Computed values

1. C7H5ClO3 [No. 14]: r²SCAN+rVV10 mean electron effective mass 5.90 m_e
2. chalcopyrite silver gallium selenide: r2SCAN mean electron effective mass 0.11 m_e
3. ZrPtPb [F-43m]: r2SCAN mean electron effective mass 0.82 m_e
4. C2 Ca1 O6 Sn1 [No. 148]: r2SCAN mean electron effective mass 1.30 m_e
5. Ba1 In2 Se2 Te2 [No. 66]: r²SCAN+rVV10 mean electron effective mass 0.39 m_e
6. FeTiTaO6 [P42nm]: r²SCAN+U mean electron effective mass 6.10 m_e
7. barium mercury neptunium bromide BaHgNpBr6 [No. 149]: r²SCAN+rVV10 mean electron effective mass 16.00 m_e
8. NiSeO3·2H2O [No. 14]: r²SCAN+U mean electron effective mass 18.00 m_e
9. As2 Cd1 O8 Th1 [No. 119]: r2SCAN mean electron effective mass 0.42 m_e
10. BaLaInO4 (barium lanthanum indate) [No. 29]: r2SCAN mean electron effective mass 0.50 m_e
11. rubidium plutonium vanadium oxide Rb3PuV2O8 [No. 164]: r2SCAN mean electron effective mass 3.80 m_e
12. Ge1 La2 N5 Ta1 [No. 36]: r2SCAN mean electron effective mass 0.49 m_e
13. Na3LiZr2S6 [C2/m]: r2SCAN mean electron effective mass 0.77 m_e
14. ZnTe (zinc telluride) [No. 164]: r²SCAN+rVV10 mean electron effective mass 0.17 m_e; vs expt.: ZnTe (F-43m): electron mass 0.13 m_e
15. cesium iron oxide CsFeO4 [No. 62]: r²SCAN+U mean electron effective mass 16.00 m_e
16. K2 O6 Si2 Zn1 [No. 20]: r2SCAN mean electron effective mass 0.47 m_e
17. C20H16Cu2N4O21V8 [No. 2]: r²SCAN+rVV10 mean electron effective mass 39.00 m_e
18. Cs2LiY(BH4)6 [Fm-3]: r2SCAN mean electron effective mass 1.40 m_e
19. B1 Ba1 S3 [No. 1]: r²SCAN+rVV10 mean electron effective mass 1.30 m_e
20. Br3 Fe1 H4 N1 [No. 1]: r²SCAN+U+rVV10 mean electron effective mass 6.20 m_e
21. Cl1 Sb1 Te1 [No. 186]: r²SCAN+rVV10 mean electron effective mass 0.21 m_e
22. Dy1 P2 Se6 Tl1 [No. 4]: r²SCAN+rVV10 mean electron effective mass 1.40 m_e
23. K2PbO3 (potassium plumbate) [No. 36]: r2SCAN mean electron effective mass 0.53 m_e
24. Al1 Br3 N1 Se1 [No. 14]: r²SCAN+rVV10 mean electron effective mass 8.50 m_e
25. lithium cadmium molybdenum fluoride LiCd2MoF8 [No. 65]: r²SCAN+U mean electron effective mass 0.58 m_e
26. magnesium nickel oxide MgNi2O4 [No. 8]: r²SCAN+U mean electron effective mass 1.10 m_e
27. At1 B12 Cs3 H12 [No. 166]: r2SCAN mean electron effective mass 0.40 m_e
28. Fr2CoS2 [Ibam]: r²SCAN+rVV10 mean electron effective mass 4.90 m_e
29. lead gallium oxide PbGa2O5 [No. 63]: r2SCAN mean electron effective mass 0.23 m_e
30. H1 Na2 Sb1 Zn1 [No. 11]: r2SCAN mean electron effective mass 0.43 m_e
31. Sm2(SeO3)3 (samarium selenite) [No. 2]: r2SCAN mean electron effective mass 2.70 m_e
32. monoclinic aluminum niobate: r2SCAN mean electron effective mass 1.50 m_e